Computed values

Ag2PtI3Br (Amm2) by SCAN => average volume per atom 30.5 Å^3/atom
AgCu₄NiIn₂ (Pm, #6) by DFT (PBEsol) => average volume per atom 14.1 Å^3/atom
stannite Cu₂CdGeTe₄ by SOGGA => average volume per atom 27.6 Å^3/atom
insizwaite (PtBi₂) by LAK => average volume per atom 28.0 Å^3/atom; vs expt.: volume 25.08 Å³/atom (diffraction)
NiHgF₆ (R3̄, #148) by SevenNet-l3i5+D3(BJ) (machine-learned potential) => average volume per atom 13.0 Å^3/atom
LaSH (P-6m2), at 3 GPa by DFT (PBEsol) => average volume per atom 17.0 Å^3/atom
CuZrP₂ (P4/nmm, #129) by PET-OMat-S (machine-learned potential) => average volume per atom 15.0 Å^3/atom
TiCo6Ge6 (P6/mmm) by PET-OMat-S (machine-learned potential) => average volume per atom 13.0 Å^3/atom
InGaZnO₄ (R3m, #160), (112̄0)-plane biaxial strain: -1.5% by GAM => average volume per atom 12.2 Å^3/atom
Ca₂HfO₄ (I4/mmm, #139) by B3PW91 => average volume per atom 14.1 Å^3/atom
CrPt₄Zn (P4/mmm, #123) by SOGGA11 (remark: not the ground state) => average volume per atom 14.5 Å^3/atom
Li9NTe3 (Pm-3m) by WC => average volume per atom 17.4 Å^3/atom
ScTlTe₃ (Cmc2₁, #36) by rev-vdW-DF2 => average volume per atom 32.9 Å^3/atom
MgZnO₂ (I4̄2d, #122), (001)-plane biaxial strain: +1.5% by DFT-LDA => average volume per atom 11.6 Å^3/atom
IrCo₈ (I4/mmm, #139) by DFT (PBEsol) => average volume per atom 10.8 Å^3/atom
CaCd₂P₂ (P3̄m1, #164), (0001)-plane biaxial strain: -2% by DFT (PBEsol) => average volume per atom 21.1 Å^3/atom; vs expt.: unstrained CaCd2P2 (P-3m1): volume 22.28 Å³/atom (diffraction)
Pb5SnSe6 (P-3m1), +1% uniaxial strain along [0001] by PET-OMAD-S (machine-learned potential) => average volume per atom 28.1 Å^3/atom
TaNi₆Si (P4/mmm, #123) by PET-OMat-S (machine-learned potential) => average volume per atom 11.5 Å^3/atom
Cs4IrS4 (C2/m), +1.5% uniaxial strain along [100] by DFT (PBEsol) (remark: not the ground state) => average volume per atom 34.2 Å^3/atom
C2H8IN (C2/m) by r2SCAN+D3(BJ) => average volume per atom 11.2 Å^3/atom
Mo3Pt3Co2 (Pmm2) by DFT (PBEsol) => average volume per atom 14.0 Å^3/atom
MnNiS2 (P-4m2) by r2SCAN+rVV10 => average volume per atom 16.0 Å^3/atom
VNi2Al (Fm-3m) by MS2 => average volume per atom 11.9 Å^3/atom
HfTiTl4Al6 (Fmm2) by DFT (PBEsol) => average volume per atom 20.2 Å^3/atom